First-principles data

crystal & symmetry & system & theory & atomic volume [Å³/atom] & observed \\
\hline
Ti$_{2}$N$_{2}$BrF & P4/nmm & - & r²SCAN+rVV10 & 16 & - \\
GeS & Cmcm & - & r²SCAN+D4 & 25 & GeS (Pnma): volume 20.54 Å³/atom (diffraction) \\
Sc$_{2}$Si$_{4}$O$_{11}$ & C2/c & - & r²SCAN & 11 & - \\
TaSi2P4 & R3m & - & r²SCAN+D4 & 19 & - \\
Ge$_{5}$As$_{4}$P$_{25}$ & P1 & - & r²SCAN+rVV10 & 18 & - \\
Ba$_{2}$GaPSe$_{2}$ & Pnma & - & r²SCAN & 30 & - \\
La$_{2}$Y & Cmcm & - & GGA-PBEsol & 33 & - \\
NbIr$_{2}$B$_{2}$ & Imm2 & - & r²SCAN & 12 & - \\
BaCaTaN$_{3}$ & Cc & - & r²SCAN & 19 & - \\
ZnP$_{2}$N$_{4}$ & R-3 & - & r²SCAN & 11 & - \\
RuSi$_{3}$ & P6$_{3}$/mmc & - & r²SCAN & 14 & - \\
ThVN$_{3}$ & R3c & - & r²SCAN & 12 & - \\
NaTi$_{2}$BrCl$_{8}$ & P2$_{1}$/m & - & r²SCAN+U+rVV10 & 25 & - \\
GeSeS & P21/c & - & vdW-DF-cx & 25 & - \\
HgSnSe$_{3}$ & C222 & - & r²SCAN+rVV10 & 30 & - \\
BaTe$_{4}$ & Cmmm & spin-restricted & r²SCAN+rVV10 & 36 & - \\
GeRuSe & Pmn2$_{1}$ & - & r²SCAN+rVV10 & 17 & - \\
YAl2C2 & P-3m1 & - & r²SCAN & 13 & - \\
MnRuAl$_{3}$ & I4mm & - & r²SCAN & 14 & - \\
MgMnTi$_{2}$O$_{6}$ & R3 & - & r²SCAN+U & 11 & - \\
La$_{2}$ZnGeC$_{6}$ & P-6m2 & - & GGA-PBEsol & 14 & - \\
RbNbO$_{3}$ & P4mm & - & r²SCAN+rVV10 & 14 & RbNbO3 (P-1): volume 17.27 Å³/atom (diffraction) \\
TlBiTe$_{2}$ & R-3m & - & r²SCAN+rVV10 & 35 & - \\
V$_{2}$W$_{3}$Si$_{3}$C & P6$_{3}$/mcm & - & r²SCAN & 13 & - \\